Calculated properties

vdW-DF-cx predicts that ordered Co₂Hf₀.₅Zr₀.₅Si₂ [Cmmm, No. 65] has a calculated VBM–CBM gap of 0.00 eV. PBEsol gives MgCN₂ [C2/m, No. 12] a calculated VBM–CBM gap of 3.64 eV. Experimentally, unstrained LiO (P63/mmc) has an optical gap of 3.0 eV (powder, 295 K, UV/Vis diffuse reflectance). GW (G0W0@PBE) predicts that hexagonal LiO [P6₃/mmc, No. 194] (biaxially strained by +1.5% in the (11-20) plane) has a calculated VBM–CBM gap of 5.21 eV. vdW-DF-C09 gives rock-salt TiC [Fm-3m, No. 225] a calculated VBM–CBM gap of 0.00 eV. PBE predicts that VNbC₂ [P3m1, No. 156] (lattice parameters set to NbSiC₂ values) has a calculated VBM–CBM gap of 0.00 eV. Experimentally, BAs (F-43m) has a band gap of 1.83 eV (zincblende, single crystal, UV-Vis transmission). optB88-vdW predicts that cubic BAs [F-43m] has a calculated VBM–CBM gap of 1.38 eV. Experiment gives unstrained ZnTe (cubic, F-43m) a band gap of 2.26 eV (300 K). HSE06 predicts that ZnTe [F-43m] (+1.5% biaxial strain in the (001) plane) has a calculated VBM–CBM gap of 2.13 eV. As measured, unstrained MgO (magnesia, Fm-3m) has a band gap of 7.8 eV. GLLB-SC gives MgO (biaxially strained by -0.5% in the (001) plane) a calculated VBM–CBM gap of 8.28 eV. In the lab, SnS2 (P-3m1) shows a band gap of 2.34 eV (indirect absorption edge at 5-300 K). r²SCAN+D3(BJ) predicts that 2H-SnS2 [P-3m1] has a calculated VBM–CBM gap of 1.78 eV. In experiments on In0.5Al0.5N (alloy, wurtzite, P63mc), the optical gap is 2.56 eV (film, sputtered on sapphire, degenerate n-type 10^20-10^21 cm-3, Burstein-Moss shifted). PBE gives ordered In₀.₅Al₀.₅N [P3m1, No. 156] (biaxially strained by -2.4% in the (10-10) plane) a calculated VBM–CBM gap of 1.04 eV. In the lab, AlAs (F-43m) shows a band gap of 2.2 eV (0 K). HSE06 gives AlAs a calculated VBM–CBM gap of 2.22 eV. Measurements on CaCl2 (Pnnm) find a band gap of 10.5 eV (single crystal, XPS and quantum yield). HSE06 predicts that CaCl₂ [Fm-3m, No. 225] has a calculated VBM–CBM gap of 6.41 eV. PBEsol predicts that HfTaCu2 [P-6m2] has a calculated VBM–CBM gap of 0.00 eV. In the lab, Mg0.5Zn0.5O (alloy) shows a band gap of 4.5 eV (film). HSE06@PBE predicts that ordered Mg₀.₅Zn₀.₅O [P3m1, No. 156] (biaxially strained by +1% in the (0001) plane) has a calculated VBM–CBM gap of 3.58 eV. As measured, Al2GaN3 (alloy, P63mc) has a band gap of 4.87 eV (film, optical transmittance and reflectance). HSE06@PBE predicts that Al₂GaN₃ [I4/mmm, No. 139] (+3% uniaxial deformation along [100]) has a calculated VBM–CBM gap of 3.62 eV. Experiment gives HfN (Fm-3m) a band gap of 0 eV (a metal, no gap). optB86b-vdW gives δ-HfN a calculated VBM–CBM gap of 0.00 eV. GW (G0W0@PBE) predicts that AlGaInP₃ [P3m1, No. 156] (+1.6% uniaxial deformation along [0001]) has a calculated VBM–CBM gap of 1.80 eV. HSE06@PBE gives ordered In₀.₅Al₀.₅P₀.₅As₀.₅ [P3m1, No. 156] a calculated VBM–CBM gap of 1.96 eV. PBE gives AgCo₂Ta [P4/mmm, No. 123] a calculated VBM–CBM gap of 0.00 eV. Measurements on LiI (P63mc) find an optical gap of 6.12 eV (film, exciton spectrum). PBEsol predicts that hexagonal LiI (+3% shear, axes [11-20] and [0001]) has a calculated VBM–CBM gap of 4.27 eV. PBEsol predicts that Sr₄S₃O [Pm-3m, No. 221] has a calculated VBM–CBM gap of 2.03 eV. In experiments on unstrained CdSe (sphalerite, F-43m), the band gap is 1.7 eV (300 K, direct). PBE+D3(BJ) gives zinc-blende CdSe [F-43m] (+1.6% biaxial strain in the (001) plane) a calculated VBM–CBM gap of 0.45 eV. HSE06@PBE predicts that ordered Mg₀.₅Zn₀.₅Se [R-3m, No. 166] has a calculated VBM–CBM gap of 1.15 eV. WC gives MoWCSi [Pmm2, No. 25] a calculated VBM–CBM gap of 0.00 eV. PBE predicts that HfTiCAs [P3m1, No. 156] has a calculated VBM–CBM gap of 0.00 eV. Experiment gives HfO2 (phase not stated) a band gap of 5.8 eV. HSE06@PBE gives rutile HfO2 [P42/mnm] a calculated VBM–CBM gap of 5.84 eV. PBE0@PBE predicts that cubic antiperovskite Ca₃NSb (biaxially strained by -3% in the (111) plane) has a calculated VBM–CBM gap of 1.84 eV. HSE06@PBE gives HgMgS2 [R3m] a calculated VBM–CBM gap of 1.71 eV. Experiment gives GaP (F-43m) a band gap of 2.25 eV (zincblende, 300 K). PBE0@PBE gives GaP a calculated VBM–CBM gap of 2.86 eV. GW (G0W0@PBEsol) gives ordered AlAs₀.₅P₀.₅ [P-4m2, No. 115] a calculated VBM–CBM gap of 1.79 eV. In the lab, MgSe (zinc blende, F-43m) shows a band gap of 4.05 eV (300 K). PBE0@PBE gives wurtzite MgSe [P6₃mc, No. 186] a calculated VBM–CBM gap of 4.26 eV. r2SCAN predicts that ZnNaGe [P4/nmm, No. 129] (lattice parameters set to NaAlGe values) has a calculated VBM–CBM gap of 0.00 eV.